Computed values

Experiment gives BN (hexagonal (h-BN), P63/mmc) a smallest direct gap of 6.45 eV (film, doped, 300 K, photocurrent excitation spectroscopy). Calculations on a sheet of BN in P-6m2 (5 layers) with PBE0@PBE yield a calculated minimum direct band gap of 6.581 eV.

With RPBE, we obtain for the (100) facet of KCdSb in P4/nmm (film thickness 7.2 Å) an ionization energy of 3.1 eV.

Calculations on a substitutional Sb impurity at the Bi site (SbBi) in GeBi<sub>2</sub>Te<sub>4</sub> in R-3m (sublattice concentration 1/8) with DFT (LDA) (remark: doubtful: it includes the strain energy of another functional's geometry) yield a ΔE<sub>sub</sub> of 0.2 eV.

With DFT (r2SCAN), we obtain for cubic double perovskite Cs<sub>2</sub>InBiCl<sub>6</sub> a calculated band gap of 1.5 eV.

With DFT (LDA), we obtain for Sn<sub>2</sub>Ge<sub>4</sub>TeSe<sub>5</sub> in P1 (remark: doubtful: it includes the strain energy of another functional's geometry) an E<sub>f</sub> of -0.3 eV atom⁻¹.

Calculations on a substitutional Cu impurity at the Ni site (CuNi) in Fe<sub>3</sub>Co<sub>2</sub>Ni in P-3m1 (sublattice concentration 1/6) with DFT-PBE yield a length of lattice vector a of 4.023 angstrom, a lattice parameter c of 4.938 angstrom, an average of the 8 shortest interatomic distances from the doping site of 2.480 angstrom and a volume change per atom of 0.204 %.

With revPBE, we obtain for the (11-20) surface of NiAs-type PtSn in P63/mmc (6.2 Å film) a workfunction of 4.4 eV.

With DFT-PBEsol, we obtain for Pb6TeSe2S3 in C2/m (remark: doubtful: the gap is so narrow that the bands may be inverted) an effective mass of electrons of 0.11 m_e.